First-principles data

Task: estimate the MACE-MPA-0 (machine-learned potential) result for O8 Si1 Sn2 Ti1 (C2/m, no. 12).
Answer: ΔHf -2.32 eV per atom

Q: What does PBEsol+U give for PbZnS2 (P3m1)?
A: The V/N is 24.9 Å^3/atom.

Q: What does MEAM (force field) give for Y3Pd4 (R-3) (at 4 GPa)?
A: The V/N is 19.6 Å^3/atom.

Q: What does revTPSS give for Nb1 S3 Se1 Ta1 (P3m1, no. 156) (+0.8% biaxial strain in the (0001) plane)?
A: The N(E) within ~0.2 eV of EF is 0.829 states/eV per atom.

Q: What does Tersoff (force field) give for ordered Ge0.75Si0.25 (P-6m2, no. 187) (+1.5% uniaxial strain along [0001])?
A: The V/N is 22.2 Å^3/atom.

Q: What does DFT (PBEsol) give for fluorite titanium dioxide?
A: The theoretical lowest direct band-gap energy E_dir is 1.795 eV.
Experiment gives TiO2 (anatase, I41/amd) a smallest direct gap of 3.5 eV.

Task: estimate the DFT (PBE) result for a 2D sheet of cerium tritelluride (-1% biaxial strain in its plane) (remark: doubtful).
Answer: N(E) within ~0.2 eV of EF 1.600 states/eV per atom and spin polarization P close to the Fermi level 82.02 %

Q: What does DFT (PBEsol) give for hexagonal tantalum diboride?
A: The ΔHf is -0.70 eV per atom.
When it is measured, the formation enthalpy is -188.7 kJ/mol (298 K, fluorine bomb calorimetry).

Q: What does DFT (PBEsol) give for Mg1 Mn1 Te2 (P-4m2, no. 115) (remark: not the ground state)?
A: The V/N is 31.8 Å^3/atom.

Q: What does HSE06 hybrid DFT give for gallium nitride (P63/mmc, no. 194) (at 10 GPa)?
A: The theoretical lowest direct band-gap energy E_dir is 3.230 eV.
Measurements on GaN (P63mc) at ambient pressure find a band gap of 3.39 eV (bulk).

Task: estimate the DFT (PBEsol) result for Cu2 Pd1 Sc1 (P4/mmm, no. 123).
Answer: V/N 14.4 Å^3/atom

Q: What does PET-OMat-S+D3(BJ) (machine-learned potential) give for ordered InSe0.5S0.5 (P-6m2, no. 187)?
A: The elastic tensor component C44 is 7.83 GPa.

Q: What does SevenNet-l3i5 (machine-learned potential) give for N6 Nb5 (P63/mcm, no. 193)?
A: The ΔHf is -1.05 eV per atom.

Q: What does DFT (PBEsol) give for Ag1 In1 Pt6 (P4/mmm, no. 123) (+1% biaxial strain in the (110) plane)?
A: The N(E) within ~0.2 eV of EF is 0.893 states/eV per atom, the E_strained − E_unstrained is 2.911 meV/atom and the average in-plane stress (tensile positive) is 3.092 GPa.

Q: What does RPBE give for C1 Hf2 N2 Zr1 (I4/mmm, no. 139) (remark: doubtful: it includes the strain energy of another functional's geometry)?
A: The ΔHf is -1.38 eV per atom.

Q: What does r2SCAN meta-GGA give for Ag1 Au1 In1 (R3m, no. 160)?
A: The theoretical band gap is 0.00 eV.

Task: estimate the rigid-ion Morse (force field) result for B8 barium oxide (-0.8% uniaxial strain along [1-100]).
Answer: V/N 20.8 Å^3/atom

Task: estimate the LDA (VWN) result for VSnS4 (P3m1).
Answer: highest spin magnetic moment among all atomic sites 0.984 μ_B

Q: What does DFT (PBEsol) give for Fe1 Mn1 Ni5 Pd1 (Immm, no. 71) (+2.4% biaxial strain in the (010) plane)?
A: The longest Ni–neighbour distance in the first coordination sphere is 2.589 Å and the strain perpendicular to the (010) plane is -1.461 %.

Task: estimate the PET-OMat-S (machine-learned potential) result for TiTaNbC3 (P-3m1) (P-3m1 order with 33% unlike pairs).
Answer: modulus of rigidity (Hill average) 174.2 GPa, Hill Young's modulus EH 433.1 GPa, highest Γ-point phonon frequency of the simulation cell 674.4 cm-1 and E − E(P3m1 ordering) 0.827 meV/atom

Q: What does PBE+D3(BJ) give for ordered InTe0.5Se0.5 (Cm, no. 8) (-0.8% uniaxial strain along [100])?
A: The theoretical lowest direct band-gap energy E_dir is 0.253 eV.

Task: estimate the r2SCAN meta-GGA result for ordered Sn0.5Ge0.5O2 (P2/c, no. 13) (-3.6% biaxial strain in the (100) plane).
Answer: V/N 10.0 Å^3/atom

Task: estimate the DFT (PBE) result for Ti2TaRu3 (P4/mmm).
Answer: ΔHf -0.61 eV per atom

Task: estimate the DFT-LDA result for h-boron nitride (P63/mmc, no. 194).
Answer: modulus of rigidity (Hill average) 95.09 GPa, Hill Young's modulus EH 232.1 GPa, elastic tensor component C11 904.0 GPa, elastic tensor component C12 206.9 GPa and elastic tensor component C13 -2.39 GPa
When it is measured, the Young's modulus is 35 GPa (hexagonal, ceramic, hot-pressed, perpendicular direction), the C11 is 819 GPa (hexagonal layered, Brillouin scattering) and the C12 is 150 GPa (hexagonal). When BN (cubic, F-43m) is measured, the shear modulus is 405 GPa (polycrystal, 298 K, binderless sintered, grain size 2-12 um).